HSE06 predicts that cubic Li3N has a calculated energy gap of 5.03 eV. As measured, Li3N (hexagonal alpha-Li3N, P6/mmm) has a band gap of 2.18 eV (single crystal, optical measurement).
HSE06 gives PdIn4Br4 (space group P-43m) a calculated energy gap of 1.34 eV.
DD-RSH-CAM gives KMnO4 (space group I41/a) a calculated energy gap of 5.48 eV.
r2SCAN predicts that YWCo3B4 (space group P21/m) has a calculated energy gap of 0.00 eV.